Crystal  Space group  Case  expt.  Method  Remark  Result
AgAlS2  P3m1  -  -  r²SCAN  -  magnetic moment 0.0 μB/atom
MoP2  C2/m  (10-1) surface  -  r²SCAN  -  surface energy σ 1.4 J m⁻²
Mo6AuS8  R-3, #148  -  -  r²SCAN  -  cell volume per atom 18 A^3/atom
DyNa3Cl6  P21/c, #14  -  volume = 25.48 Å³/atom (293 K, diffraction)  r2SCAN+rVV10  -  cell volume per atom 24 A^3/atom
SnO, doped with 10^18.3 cm⁻³ Tl, grown at 550 °C with anion share 1  -  -  -  Ours   (r2SCAN)  in holes, at the solubility limit  log10 of the maximum achievable doping in cm⁻³ 19.99
PtRaP(100)  P213, #198  -  -  r²SCAN  -  workfunction 2.5 eV
TaBa2TlO6  Fm-3m, #225  -  -  r2SCAN+rVV10  -  magnetic moment 0.0 μB/atom
TlSnF3  R3c  -  -  optB86b-vdW  -  cell volume per atom 20 A^3/atom
YSbS  I4/mmm, #139  -  -  r2SCAN+rVV10  -  magnetic moment 0.0 μB/atom
ordered Hg0.4Cd0.6  P-3m1, #164  -  -  r2SCAN+rVV10  -  magnetic moment 0.0 μB/atom
CuPt(211)  Pm-3m, #221  -  -  r²SCAN  -  workfunction 5.2 eV
SnGa2O4Cl2  C2/m, #12  -  -  r2SCAN+rVV10  or more  largest principal effective mass of holes 50 m₀
SnK2O3(110)  Pnma, #62  -  -  r²SCAN  -  surface energy σ 0.6 J m⁻²
Th2CsTe6  Amm2, #38  -  -  GGA-PBE  -  computed band gap 0.0 eV
ilmenite-type MgNaCl3  -  -  -  r2SCAN+rVV10  -  computed minimum direct energy gap 6.23 eV
Pd2CsSi2  I4/mmm, #139  -  -  r2SCAN+rVV10  -  cell volume per atom 25 A^3/atom
CsCl-type RbH  -  -  RbH (Fm-3m): volume = 27.50 Å³/atom (diffraction)  r2SCAN+rVV10  -  cell volume per atom 22 A^3/atom
Tl2AlSe2Br  Cmme  -  -  HSE06+D3  -  cell volume per atom 30 A^3/atom
ordered Na0.5Li0.5H  R-3m, #166  -  -  GGA-PBE  -  ΔHf -0.3 eV per atom
ordered Ba0.5Ca0.5Sn  Pmmn, #59  -  -  GGA-PBE  -  crystal density 4.87 g/cm3; cohesion energy 3.20 eV per atom; electronic density of states at the Fermi level N(EF) 0.45 per eV per atom
K2ZrO4  C2/c, #15  -  -  r²SCAN  -  crystal density 3.32 g/cm3; cohesion energy 5.00 eV per atom
4H polytype of SiC containing 10^17.8 Al dopant atoms/cm³ after 1500 °C growth in a 10^−1 bar hydrogen ambient with anion share 0.5 followed by annealing at 1200 °C  -  -  -  VASP (PBEsol)  hydrogen from H2 or its compound with the anion, whichever gives it the lower chemical potential  log₁₀ of the free-hole density nh in cm⁻³ 17.31; base-10 logarithm of the compensating charge per cubic centimeter 12.35; dopant supersaturation -1.13 eV
zinc-doped GaP with a dopant concentration of 10^17.6 cm⁻³, annealed at 500 °C after growth at 900 °C, an anion share of 0.3 and a hydrogen partial pressure of 10^−2 bar  -  -  -  HSE (33% exact exchange) defect energies in mass action  -  log₁₀ of the free-hole density nh in cm⁻³ 17.52; dopant supersaturation -0.696 eV
60 nm of Si with 7.5×10²⁰ cm⁻³ P on 2×10¹⁸ cm⁻³ B, after 0.0018 s at 1250 °C with 0.4 times the interstitials  -  -  -  Ours   (PBEsol)  -  drive-in distance 3.65 nm; sheet resistivity 80.1 Ω/sq; junction abruptness 0.530 nm/decade; electrically active surface concentration 41.1 10¹⁹ cm⁻³
PbRh2La2  P4/mbm, #127  -  -  r²SCAN  -  ΔHf -0.8 eV per atom
ScAl3C3  P63/mmc  -  -  r2SCAN, with faces that a learned potential relaxed and DFT didn't  -  energy of formation of a 5 nm nanocrystal based on surface slabs optimised with an ML potential instead of DFT -0.260 eV per atom
NiSe2(001)  P-1, #2  no spin  -  r2SCAN+rVV10  -  surface energy σ 0.5 J m⁻²
B2 ZrRu  Pm-3m  -  formation enthalpy = -137 kJ/mol (calorimetry)  GGA-PBE  -  ΔHf -0.7 eV per atom
GaAs–AlAs alloy (23% AlAs) with Cd and Se doping concentrations of 10^18.65 and 10^16.5 cm⁻³, respectively, grown at 400 °C with anion share 0.42  -  -  -  HSE (33% exact exchange) defect energies in mass action  -  log₁₀ of the free-hole density nh in cm⁻³ 18.22; dopant supersaturation 0.510 eV
FeCoSr2O6  P4/mmm, #123  -  -  r2SCAN+U  -  cell volume per atom 11 A^3/atom
CuPtPd  I4mm, #107  -  -  r²SCAN  -  ΔHf -0.1 eV per atom
Pt(111) with a subsurface Pd monolayer  -  -  -  Ours   (PBE)  -  energy change of the most favourable swap with the second atomic layer 0.04 eV; height of OH above the scaling line 0.34 eV; overpotential for oxygen electroreduction 0.697 V; hydrogen evolution overpotential 0.31 V